Compound, Space group, Case, Theory, Remark, Result, experimental value
TaNb7N4, P3m1, -, OFR2, -, DOS near E_F (about ±0.4 eV) 0.435 states/eV per atom, -
Ge2 Mn2 Tm1, "I4/mmm, tetragonal", -, PBEsol+SOC, -, DOS near E_F (about ±0.2 eV) 2.276 states/eV per atom; maximum atom-resolved spin moment 2.086 μ_B; largest single-atom μ_orb (magnitude) 2.280 μ_B, "ordered moment 6.63 μB (polycrystal, for Tm, 2 K, neutron powder diffraction)"
Al2 La1 Y1, "Fm3̄m, cubic", "neutral Y-site vacancy (VY), vs. pure elements, 32 atoms/cell", DFT-HSE06, doubtful: it includes the strain energy of another functional's geometry, formation enthalpy 2.46 eV, -
Co1 Ta8, "I4/mmm, tetragonal", -, PET-OMat-S (machine-learned potential), -, lowest q = 0 optical phonon frequency ν_opt (minus sign if imaginary) 83.93 cm-1, -
I6 Mn1 Rb2, "Fm3̄m, cubic", "(111) slab, 12.8 Å thick film", HISS, -, maximum atom-resolved spin moment 4.166 μ_B, -
Ge1 Hf1 O3, "R3m, rhombohedral", -, EV93, -, average ε_∞ 4.517; orientationally averaged refractive index in the long-wavelength limit 2.125; optical birefringence (extraordinary minus ordinary) -0.100, -
S3 Se1 Ta1 W1, "P1, triclinic", "substitutional In on the Ta site (InTa) (next to 6 S), 1 of 4 replaced", HISS, "doubtful: the cells may differ in a second way, such as a distortion that only some of them made, so their differences needn't come from the stated change", DOS near E_F (about ±0.4 eV) 0.220 states/eV per atom, -
Ag5 In1 Sr1, -, "(100)-oriented film, thickness ≈ 7 Å, Hg substituted for the outermost Ag", DFT-r2SCAN, doubtful, DOS near E_F (about ±0.2 eV) 0.278 states/eV per atom, -
In4Te2SeS, R3m, "Bi substituting for Te (site 1 of 2), 1 in 8", HSE06+D3(BJ), doubtful: it includes the strain energy of another functional's geometry, substitutional energy 1.64 eV, -
Ba3 O8 Sr1 V2, "Amm2, orthorhombic", -, DFT-r2SCAN, -, "DOS near E_F (about ±0.4 eV) 0.272 states/eV per atom; spin polarisation near the Fermi level 97.65 %; maximum atom-resolved spin moment 1.081 μ_B; E_mix (ref. Sr₂VO₄ and Ba₂VO₄, both I4/mmm) 16.69 meV per atom", -
NaTiIrSn, F-43m, -, DFT (LDA), -, calculated E_gap 0.83 eV, -
Al3 Ga4 Sr2 Zn1, "P4̄m2, tetragonal", -, DFT-r2SCAN, -, DOS near E_F (about ±0.4 eV) 0.234 states/eV per atom, -
Fe2 O3, "R3̄c, rhombohedral", "substitutional Ge on the O site (GeO), 1 of 24 replaced", GAM, -, DOS near E_F (about ±0.4 eV) 0.730 states/eV per atom; spin polarisation near the Fermi level -31.71 %; M_tot per cell 60.14 μ_B; maximum atom-resolved spin moment 3.699 μ_B, -
N2 Sc3, "P3̄m1, trigonal", "substitutional C on the N site (CN), 1 of 14 replaced", DFT-HSE06, doubtful: it includes the strain energy of another functional's geometry, substitutional energy 2.22 eV, -
Al3 Co1 Ni3, "Imm2, orthorhombic", "(100) slab, 4.0 Å thick film", DFT-r2SCAN, -, specific surface energy 2.11 J m-2, -
Mo1 O4 Zr1, "Cmmm, orthorhombic", "(100) slab, 13.4 Å thick film", DFT (LDA), "doubtful: a missing or small moment may come from starting with too little spin, or none", workfunction 5.16 eV, -
Co1 Fe4 Ni2 Pd1, "I4mm, tetragonal", "(100) slab, 9.0 Å thick film", DFT-PBEsol, -, average nearest-neighbor distance ⟨d_NN⟩ 2.437 Å; film thickness t from the outermost nuclear positions 7.356 Å; minimum nearest-neighbour distance 2.363 Å, -
ordered Sn₀.₁₂₅Ge₀.₂₅Si₀.₆₂₅, "Pm, monoclinic", "substitutional Ga on the Ge site (GaGe) (next to 3 Si and 1 Sn), 1 of 8 replaced", PET-OMAD-S (machine-learned potential), -, substitutional energy 0.16 eV, -
Be1 Li2 Se4 Si1, "I4̄, tetragonal", -, DFT-PBEsol, -, single-crystal elastic constant C13 37.93 GPa; single-crystal elastic constant C33 53.25 GPa; single-crystal elastic constant C44 31.47 GPa; Hill-averaged Poisson ratio 0.303, -
TaMo3Se7Te, P1, "Sb substituting for Se (site 1 of 7), 1 in 14", r2SCAN+D3(BJ), -, DOS near E_F (about ±0.4 eV) 0.474 states/eV per atom, -
Cu1 Ga2 Ti6, "P6̄2m, hexagonal", -, DFT-r2SCAN, -, DOS near E_F (about ±0.4 eV) 1.049 states/eV per atom, -
Ni1 V1, -, "(110)-oriented film, ~9 Å thick ({100} of the parent cubic lattice), outermost Ni replaced by Pd", DFT-HSE06, -, DOS near E_F (about ±0.2 eV) 0.898 states/eV per atom, -
Fe1 Ga1 Mn1, "I4mm, tetragonal", -, DFT-PBEsol, -, lowest q = 0 optical phonon frequency ν_opt (minus sign if imaginary) 173.0 cm-1, -
Co8 Cu2 Ni1, "C2/m, monoclinic", -, PET-OMat-S (machine-learned potential), -, θ_D from elastic constants 453.6 K, -
N1 Ni8, "Fm3̄m, cubic", -, MACE-MPA-0 (machine-learned potential), without LO-TO splitting, highest phonon wavenumber at q = 0 (without LO–TO splitting) 574 cm-1, -
ordered In₃Se₀.₇₅S₀.₂₅, "R3̄m, rhombohedral", -, DFT-PBEsol, -, "DOS near E_F (about ±0.4 eV) 0.383 states/eV per atom; maximum zone-centre vibrational frequency of the computational cell 160.0 cm-1; E_mix (ref. In₃Se and In₃S, both R3̄m) 2.814 meV per atom", -
Au1 Zn2 Zr1, -, "(110)-oriented film, around 9 Å in thickness", DFT-PBEsol, doubtful, DOS near E_F (about ±0.2 eV) 0.477 states/eV per atom, -
Ge1 Si5, "Pmn2₁, orthorhombic", "substitutional N on the Ge site (NGe), 1 of 4 replaced", DFT-r2SCAN, -, lattice parameter along the a axis 3.825 Å; unit-cell edge length b 11.42 Å; cell length c 5.324 Å; average distance from the impurity site to the 4 nearest atoms 2.004 Å; change in average atomic volume -5.618 %, -
In4 Sc1 Y3, "P4/mmm, tetragonal", "(110) slab, 7.7 Å thick film", HSE12s, doubtful: it includes the strain energy of another functional's geometry, specific surface energy 0.94 J m-2, -
Mg2Ir3Zn6, C2/m, -, PET-OMAD-S (machine-learned potential), -, bulk elastic modulus 141 GPa, -
WC-type RuB, -, "substitutional N on the B site (NB), 25% N doping", LDA (VWN)+SOC, -, DOS near E_F (about ±0.4 eV) 0.434 states/eV per atom, -
B2 C1 Lu1, "Pbam, orthorhombic", "(100) slab, 13.3 Å thick film", r2SCAN+D4, -, workfunction 3.31 eV, -